Within DFT-PBEsol, 4H-MnBaO₃ (ε_biax = +3% in the (11-20) plane, all other strains zero) (remark: not the ground state) is found to have a net magnetic moment of 0.60 μB/atom.
ZrMoMn2Ru4 in R-3m (+0.75% biaxial strain in the (0001) plane) was studied in DFT (LDA), where its net magnetic moment equals 0.98 μB/atom.
Mn3Co6Ga2Sn in P-3m1 was studied in DFT-PBEsol, where its net magnetic moment equals 1.10 μB/atom.
Within RPBE, monoclinic Pt₄Ni₄Ge₃V₅ in Pm is found to have a net magnetic moment of 0.20 μB/atom.
Within TPSS, tetragonal BiPrSe₂Cl₂ in P4mm is found to have a net magnetic moment of 0.33 μB/atom.
Within DFT-PBEsol, rhombohedral InSbNi₂O₆ in R3 (ε_biax = -1% in the (0001) plane) is found to have a net magnetic moment of 0.00 μB/atom.
Within DFT-PBEsol, Fe in Im-3m (+0.8% biaxial strain in the (001) plane) is found to have a net magnetic moment of 2.05 μB/atom. In experiments on unstrained Fe (Im-3m), the saturation moment per atom is 2.22 μB (magnetization).
orthorhombic WVO₄ in Cmmm (under 5 GPa pressure) was studied in optB86b-vdW+U, where its net magnetic moment equals 0.34 μB/atom.
Ba2TiRuO6 in P4/mmm was studied in DFT-PBEsol, where its net magnetic moment equals 0.07 μB/atom.
KTiOTe in Pmm2 was studied in LAK, where its net magnetic moment equals 0.26 μB/atom.
cubic PtCo in Pm-3m (in the CoTi lattice) was studied in DFT-PBE, where its net magnetic moment equals 1.14 μB/atom. Experiment gives unstrained PtCo (P4/mmm) a saturation moment per atom of 1.2 μB (magnetization).
Within DFT-PBEsol, NdIrGe3 in I4mm is found to have a net magnetic moment of 0.66 μB/atom.